monoclinic bismuth telluride (Bi₂Te₃) (C2/m) by r2SCAN+rVV10 -> ΔHf -0.20 eV/atom [experiment: Bi2Te3 (R-3m): formation enthalpy -79.1 kJ/mol (at 298 K, by electromotive force measurements)]